Computed values

Zn (zinc) (I-43d, #220); rSCAN; volume: 15 Å³/atom [measured: Zn (P63/mmc): volume = 15.21 Å³/atom (diffraction)]
Ca3PSb (Pmm2, #25), -2.25% biaxial strain in the (010) plane; DFT-PBEsol; volume: 33 Å³/atom
HgTe (mercury telluride) (P6_3/mmc, #194); DFT-PBEsol; volume: 28 Å³/atom [measured: HgTe (F-43m): volume = 33.50 Å³/atom (diffraction)]
Ga3P2N (Cc, #9), +3% uniaxial strain along [100]; DFT-PBEsol; volume: 17 Å³/atom